{"formula": "tetragonal Al2CdMn", "sg": "I4/mmm", "xc": "DFT (LDA)", "remark": "not the ground state", "volume [Å³ per atom]": 14.4}
{"formula": "rhombohedral Li2SiSO6", "sg": "R3", "xc": "DFT-r2SCAN", "elastic constant C13 [GPa]": 12.81, "elastic constant C33 [GPa]": 154.3, "elastic constant C44 [GPa]": 28.33, "Poisson's ratio (Hill average)": 0.251}
{"formula": "Ge2SeTe", "sg": "Pmn21", "case": "-1.2% biaxial strain in the (010) plane", "xc": "r²SCAN+rVV10", "lattice constant a [Å]": 3.928, "lattice constant b [Å]": 11.48, "lattice constant c [Å]": 4.567, "density [g/cm³]": 5.675, "mean distance to the nearest neighbour [Å]": 2.633, "shortest distance from Ge to its first shell of neighbours [Å]": 2.542}
{"formula": "rhombohedral SbGa4NAs4", "sg": "R3m", "xc": "PET-MAD-S 1.6 (machine-learned potential)", "elastic constant C44 [GPa]": 29.36, "Poisson's ratio (Hill average)": 0.295, "longitudinal speed of sound in a polycrystal [km/s]": 4.464, "transverse speed of sound in a polycrystal [km/s]": 2.406, "elastic Debye temperature [K]": 286.5}
{"formula": "monoclinic ordered Y2Se0.5Te2.5", "sg": "C2/m", "xc": "SG4", "density of states within about 0.2 eV of the Fermi level [states/eV per atom]": 0.160}
{"formula": "tetragonal Ag4Au", "sg": "I4/mmm", "xc": "DFT-HSE06", "volume [Å³ per atom]": 17.6}
{"formula": "monoclinic SnNb2S6", "sg": "C2/m", "xc": "HSE12s+SOC", "computed band gap [eV]": 0.00}
{"formula": "trigonal In2Li2YCa", "sg": "P-3m1", "xc": "DFT-PBEsol", "volume [Å³ per atom]": 24.3}
{"formula": "monoclinic Ti2Si2O7", "sg": "C2/m", "case": "+1.5% [010] uniaxial strain", "xc": "MACE-MPA-0 (machine-learned potential)", "volume [Å³ per atom]": 11.3}
{"formula": "C14H10N2", "sg": "P21/c", "case": "at 0.5 GPa", "xc": "SCAN+rVV10", "volume [Å³ per atom]": 8.5, "observed": "C14H10N2 (P21/c) at ambient pressure: volume = 9.51 Å³/atom (296 K, diffraction)"}
{"formula": "Ba2NbMoO6", "sg": "Fm-3m", "case": "at 10 GPa", "xc": "MS-PBEl", "remark": "not the ground state; doubtful: the cell isn't fully relaxed", "magnetic moment [μB per atom]": 0.17}
{"formula": "orthorhombic GaIn5P5Sb", "sg": "Pmm2", "xc": "GFN1-xTB (tight binding)", "remark": "without LO-TO splitting", "highest zone-center phonon [cm⁻¹]": 354}
{"formula": "Ga2Al4AsBi5", "sg": "P3m1", "case": "-2% biaxial strain in the (11-20) plane", "xc": "MACE-MPA-0 (machine-learned potential)", "volume [Å³ per atom]": 30.6}
{"formula": "tetragonal In2CaTe4", "sg": "I422", "case": "-4.5% biaxial strain in (001), no Poisson relaxation", "xc": "DFT-HSE06", "computed band gap [eV]": 1.25}
{"formula": "monoclinic Cd6S2Se3Te", "sg": "Cm", "xc": "Stillinger-Weber (force field)", "remark": "without LO-TO splitting", "highest zone-center phonon [cm⁻¹]": 354}
{"formula": "tetragonal RuCaC", "sg": "P4/nmm", "xc": "PBEsol+DMFT", "largest lasting moment of a d shell in the paramagnet [μB]": 0.036, "largest instantaneous moment of a d shell [μB]": 1.485, "mass enhancement of the quasiparticles": 1.048}